Computed values

HSE12s predicts that Mg$_2$LaYSc$_2$Pt$_4$ (space group C222) has a volume of 21.4 Å³/atom.
r2SCAN meta-GGA gives ZnCN$_2$ (space group I-42d) (at 2 GPa) a volume of 12.6 Å³/atom. As measured, ZnCN2 (I-42d) at ambient pressure has a volume of 13.16 Å³/atom (293 K, diffraction).
r2SCAN meta-GGA predicts that PdNi$_3$Si$_4$ (space group Amm2) (+2% biaxial strain in the (100) plane) has a volume of 12.2 Å³/atom.
vdW-DF-cx predicts that InPCl$_6$ (space group P312) has a volume of 25.3 Å³/atom.